Simulation summary

[HSE06] LaRh₂P₂ (I4/mmm, #139) (remark: doubtful: it includes the strain energy of another functional's geometry): energy of formation = -1.36 eV/atom
[OFR2] Mg₂Sc₂RhAg₃ (I4/mmm, #139) (remark: doubtful: it includes the strain energy of another functional's geometry): energy of formation = -0.37 eV/atom
[rVV10] Bi₂Te₂Se (Cm, #8): energy of formation = -0.25 eV/atom; vs expt.: Bi2Te2Se (R-3m): formation enthalpy = -0.2106 eV/atom (powder, 298 K, EMF of concentration cells)
[r²SCAN] Pt₇SnSb₂ (I4/mmm, #139): energy of formation = -0.34 eV/atom
[PBEsol] RuO2 (Pa-3): energy of formation = -1.08 eV/atom; vs expt.: RuO2 (tetragonal, P42/mnm): formation enthalpy = -305 kJ/mol (298 K)
[PBEsol] GaGe₃C₃N (Pm, #6): energy of formation = 0.16 eV/atom
[PBEsol] Ta₃Nb₂Pt (Cmmm, #65): energy of formation = -0.26 eV/atom
[PET-OMAD-S (machine-learned potential)] Ca4Sn2N (I41/amd): energy of formation = -0.85 eV/atom
[PBEsol] La₄RuZn₂ (C2/m, #12): energy of formation = -0.23 eV/atom
[r2SCAN+rVV10] tribarium tungstate (Ba₃WO₆) (R3̄, #148) (remark: doubtful: it includes the strain energy of another functional's geometry): energy of formation = -2.93 eV/atom
[rVV10] VSe2 (P63/mmc): energy of formation = -0.64 eV/atom
[r2SCAN+D3(BJ)-ATM+SOC] MgYSc₂Zn₄ (R3̄m, #166) (remark: doubtful: it includes the strain energy of another functional's geometry): energy of formation = -0.34 eV/atom